Computed values

Compound & Symmetry & System & Theory & Remark & Highest phonon wavenumber at q = 0 (without LO–TO splitting) [1/cm] & expt. \\
\hline
NbPt & Pmma & - & SG4 & without LO-TO splitting & 217 & - \\
Ba$_{2}$PtAu & Amm2, #38 & pressurized to 6 GPa & r2SCAN meta-GGA & without LO-TO splitting & 126 & - \\
Sc$_{3}$Ni$_{2}$Hg & P4/mmm, #123 & same cell size and shape as Sc$_{3}$Ni$_{2}$Zn & r2SCAN meta-GGA & without LO-TO splitting & 308 & - \\
AgCd$_{2}$InS$_{4}$ & I$\bar{4}$2m, #121 & - & HSE06 hybrid DFT & without LO-TO splitting & 318 & - \\
WO$_{3}$ (tungstia) & P$\bar{4}$2$_{1}$m, #113 & -1.5% (001) biaxial strain & MACE-MPA-0 (machine-learned potential) & without LO-TO splitting & 1023 & - \\
MgBeZn$_{2}$Te$_{4}$ & R3m, #160 & -0.8% (10$\bar{1}$0) biaxial strain & r2SCAN meta-GGA & without LO-TO splitting & 472 & - \\
Sr3Ga2SnSi & Imm2 & - & GGA-PBEsol & without LO-TO splitting & 274 & - \\
β-NaS & P63/mmc & +1% biaxial strain in the (0001) plane & GGA-PBEsol & without LO-TO splitting & 442 & unstrained NaS (P63/mmc): highest zone-centre phonon 450 cm⁻¹ (powder, Raman) \\